Experimentally, In0.5Ga1.5O3 (alloy, monoclinic beta-Ga2O3 type (dominant), C2/m) has a band gap of 4.55 eV (film). monoclinic ordered In₀.₅Ga₁.₅O₃ (Cm) was studied in DFT-HSE06, where its theoretical smallest valence-to-conduction band separation at the same k-point equals 3.77 eV.

The (104) surface of Ca3YPt4 (I4/mmm) was studied in DFT-r2SCAN, where its γ_surf equals 1.03 J m-2.

Within DFT-r2SCAN, the (010) face of orthorhombic Y₂Pt₃In₅ (Cmc2₁) is found to have an E_vac − E_F of 4.49 eV.

Within r²SCAN+rVV10, monoclinic AgC₂O₂ (P2₁/c) is found to have a calculated density of 4.61 g/cm³, a signed distance to the hull of all other phases (positive above) of 432 meV/atom and a cohesive energy of 5.26 eV per atom.

tetragonal Ba₂GeSb₄S₁₀ (P4₂/mbc) was studied in r²SCAN+rVV10, where its magnetic moment equals 0.00 μB per atom.

The (11-20) face of corundum-type Ti₂O₃ (R-3c) was studied in DFT-r2SCAN, where its γ_surf equals 1.45 J m-2.

cubic SrLa₂O₄ (Fd-3m) was studied in r²SCAN+rVV10, where its theoretical smallest valence-to-conduction band separation at the same k-point equals 4.19 eV.

Pt7Sn8MoS8 (P1) was studied in DFT-r2SCAN, where its E_form equals -0.56 eV per atom.

Within the study of a defect (r²SCAN+rVV10, against HSE06's band edges), Br at an interstitial site (Brᵢ) in rhombohedral As₂Te₂Se (R-3m) is found to have a mid-gap defect formation energy in the most favourable chemical-potential limit of 2.30 eV and a formation energy of the interstitial with the Fermi level at midgap, referenced to the pure element of 1.22 eV.

Within PBE0, LiY(SeO4)2 (I-4) is found to have an E_form of -1.55 eV per atom.

Within DFT-r2SCAN, the (010) surface of Er2GaS (Cmcm) is found to have a CH₄ adsorption energy ΔE_ads in the molecular state from r2SCAN of -0.16 eV.

Within r²SCAN+rVV10, the (0001) face of rhombohedral Li₄Hf₃S₈ (R-3m) is found to have an electron affinity χ from a semilocal functional of 3.02 eV and a semilocal IP of 4.59 eV.

orthorhombic Ba₂PdH₄ (Pnma) was studied in DFT-HSE06, where its theoretical VBM–CBM gap equals 2.36 eV.

trigonal RbP₃O₈ (P-3) was studied in DFT-HSE06, where its theoretical VBM–CBM gap equals 7.24 eV.

Within DFT-r2SCAN, the (30-31) face of hexagonal SmPt₂Cu₃ (P6/mmm) is found to have a γ_surf of 1.63 J m-2.

triclinic CuC₂H₄SI (P-1) was studied in r²SCAN+rVV10, where its volume per atom equals 13.8 A^3/atom.

Within r²SCAN+rVV10, the (010) surface of PbSnS2 (Pmc21) is found to have a γ_surf of 0.44 J m-2.

A neutral Cr vacancy defect (VCr) in tetragonal FeCrTeO₆ (P4₂nm) (Cr-rich) was studied in r²SCAN+U, where its formation energy equals 9.75 eV.

monoclinic K₂U₂O₇ (P2₁/c) was studied in DFT-HSE06, where its magnetic moment equals 0.00 μB per atom.

The (01-12) face of trigonal Co₂Al (P-3m1) was studied in DFT-r2SCAN, where its E_vac − E_F equals 4.86 eV.

The (010) face of orthorhombic CaB₂C₆ (Fmm2) was studied in the study of adsorption in HSE06+D4 (starting from r²SCAN's structures), where its HSE06+D4 adsorption energy of hydrogen equals -0.21 eV.

Within DFT-r2SCAN, the (310) face of cassiterite (SnO₂) is found to have a γ_surf of 1.64 J m-2.

rhombohedral Sc₃InS₆ (R3) was studied in r²SCAN+rVV10, where its magnetic moment equals 0.00 μB per atom.

Within r²SCAN+rVV10, Sb4Te2SeS3 (Pmc21) is found to have a bulk modulus of 30 GPa.

TiSnO4 (P2/c) was studied in DFT-HSE06, where its theoretical smallest valence-to-conduction band separation at the same k-point equals 4.65 eV, its calculated density equals 5.84 g/cm³ and its signed distance to the hull of all other phases (positive above) equals 32 meV/atom.

orthorhombic AgAsSe (Pnma) was studied in DFT-r2SCAN, where its minimum anti-site pair energy equals 1.78 eV.

tetragonal In₂SbTe (P4/mmm) was studied in r²SCAN+rVV10, where its bulk modulus equals 55 GPa.

Within r²SCAN+rVV10, against HSE06's band edges, Cd-site Na (NaCd) in rhombohedral CdInPSe (R3m) is found to have a min(E_T − E_V, E_C − E_T) for the deepest defect level of 0.40 eV and an acceptor transition level of the dopant relative to the valence-band maximum of 0.40 eV.

pyrite-type MgTe₂ (Pa-3) was studied in DFT-HSE06, where its theoretical smallest valence-to-conduction band separation at the same k-point equals 1.84 eV.

The (112) face of tetragonal Mg₅Ag₃ (I4/mcm) was studied in DFT-r2SCAN, where its γ_surf equals 0.93 J m-2.

tetragonal RhPt₃ (I4/mmm) was studied in DFT-r2SCAN, where its volume per atom equals 15.1 A^3/atom.

Within the study of a defect (r²SCAN, against HSE06's band edges), Al-site Be (BeAl) in tetragonal ordered In₀.₅Al₀.₅P (P-4m2) is found to have a mid-gap defect formation energy in the most favourable chemical-potential limit of 0.23 eV.